Simulation summary

At the r²SCAN level, vanadium molybdenum antimonide (V3Mo3Sb2) (R32, #155) shows a volume per atom of 15.6 Å³/atom.
According to r2SCAN+rVV10, a random substitutional alloy of PbxCd1−xTe (x = 0.743) (Fm-3m, #225) (remark: The semilocal gap was 0.16 eV narrower at other k-points than at the end members' valleys, so the gap is too wide by about that) has a volume per atom of 32.4 Å³/atom.
At the r2SCAN+rVV10 level, AgVO3·H2O (Pnma, #62) shows a volume per atom of 11.7 Å³/atom. When AgVO3·H2O (Pnma) is measured, the volume is 12.87 Å³/atom (diffraction).
At the r²SCAN level, ScZr6Co2 (Immm) shows a volume per atom of 20.3 Å³/atom.
According to r²SCAN, a random substitutional alloy of ZnxCu1−xO (x = 0.938) (P6_3mc, #186) has a volume per atom of 11.8 Å³/atom.
At the r²SCAN level, mercury rhodium selenide (HgRh2Se4) (Fd-3m, #227) shows a volume per atom of 22.0 Å³/atom.
According to r2SCAN+rVV10, RaRe2O8 (P-3m1) has a volume per atom of 18.2 Å³/atom.
At the r²SCAN level, europium fluoride (EuF2) (Fm-3m, #225) shows a volume per atom of 16.3 Å³/atom. Experiment gives it a volume of 16.23 Å³/atom (diffraction).
At the r2SCAN+rVV10 level, SnSbSe3 (R3m, #160) shows a volume per atom of 26.4 Å³/atom.
According to r2SCAN+U, a random substitutional alloy of Ta2V0.333Mg0.667O6 (P4_2/mnm, #136) has a volume per atom of 11.5 Å³/atom.
According to r²SCAN, a random substitutional alloy of CuGa(S1−xSex)2 (x = 0.104) (I-42d, #122) has a volume per atom of 18.9 Å³/atom.
At the r²SCAN level, a random substitutional alloy of MgxZn1−xO (x = 0.631) (Fm-3m, #225) shows a volume per atom of 9.4 Å³/atom.
At the r²SCAN level, wurtzite-stannite Cu2ZnSnS4 shows a volume per atom of 19.8 Å³/atom. Experiment gives Cu2ZnSnS4 (I-4) a volume of 20.02 Å³/atom (293 K, diffraction).
According to r2SCAN+rVV10, SeOF (P1, #1) has a volume per atom of 15.8 Å³/atom.
At the r²SCAN level, Y2Si2O7 (P21/m) shows a volume per atom of 13.1 Å³/atom. Measurements on it find a volume of 12.79 Å³/atom (diffraction).
According to r²SCAN, a random substitutional alloy of GaAlO3 (C2/m, #12) has a volume per atom of 9.9 Å³/atom.
At the r²SCAN level, vanadium aluminum carbide (V5Al2C3) (R-3m, #166) shows a volume per atom of 11.3 Å³/atom.
According to r2SCAN+rVV10, a random substitutional alloy of GexCr1−xTe (x = 0.867) (R3m, #160) has a volume per atom of 26.2 Å³/atom.
According to r2SCAN+rVV10, tetradymite Bi2Te2S has a volume per atom of 31.9 Å³/atom. Measurements on it find a volume of 32.48 Å³/atom (diffraction).
According to r²SCAN, YbIn3 (Pm-3m) has a volume per atom of 24.4 Å³/atom. Measurements on it find a volume of 24.60 Å³/atom (diffraction).
At the r²SCAN level, chalcopyrite AgAlSe2 (I-42d) shows a volume per atom of 24.6 Å³/atom. In experiments on it, the volume is 23.83 Å³/atom (diffraction).
According to r²SCAN, copper gallium aluminum selenide (Cu3GaAl2Se6) (C2, #5) has a volume per atom of 21.7 Å³/atom.
At the r²SCAN level, calcium bismuth vanadium oxide (CaBi6V4O20) (P-1, #2) shows a volume per atom of 14.7 Å³/atom.
According to r²SCAN, a random substitutional alloy of SrPtCuSb2 (P4/nmm, #129) (remark: The cell didn't keep the structure that is given, since the atoms of one kind of site moved 0.24 Å together, so its values are those of a distorted form) has a volume per atom of 22.9 Å³/atom.